Simulation summary

Within PBE, AuCuAl₄ (space group Cccm, orthorhombic) (-1.2% [100] uniaxial strain) is found to have a mean atomic volume of 16 Å^3/atom. Within PBE, Ga2NAs (space group R3m) (+1.5% uniaxial strain along [1-100]) is found to have a mean atomic volume of 18 Å^3/atom. Within WC, Ta3Sn (space group Pm-3m) is found to have a mean atomic volume of 18 Å^3/atom. Experimentally, Ta3Sn (Pm-3n) has a volume of 18.36 Å³/atom (diffraction). Within PBEsol, Sr₄RhSbO₈ (space group C2/m, monoclinic) (+2.25% strain along the [010] axis, no transverse cell relaxation) (remark: doubtful) is found to have an electronic density of states near the Fermi level (within about 0.4 eV) of 0.141 states/eV per atom. WMo₆ (space group Fmmm, orthorhombic) (under biaxial strain of +1.5% in the (001) plane) was studied in PET-OMat-S (machine-learned potential), where its mean atomic volume equals 16 Å^3/atom. Within HSEsol, ordered Hg₀.₅Cd₀.₅Se (space group P3m1, trigonal) is found to have a theoretical bandgap energy of 0.5 eV. ordered NaTa₀.₅Nb₀.₅O₃ (space group R3, rhombohedral) (under biaxial strain of -1.5% in the (0001) plane) was studied in PBE, where its wavenumber of the lowest-lying optical phonon at the Brillouin zone centre (negative if imaginary) equals 95.08 cm^-1. ordered W₀.₂₅Mo₀.₇₅N (space group P-3m1, trigonal) (under biaxial strain of +3% in the (0001) plane) was studied in PBE, where its a-axis length equals 2.941 angstrom, its lattice constant c equals 11.27 angstrom, its density equals 10.38 g/cm³, its average nearest-neighbor distance ⟨dNN⟩ equals 2.191 angstrom, its shortest W–neighbor distance in the first coordination shell equals 2.231 angstrom and its maximum first-shell bond length around tungsten equals 2.231 angstrom.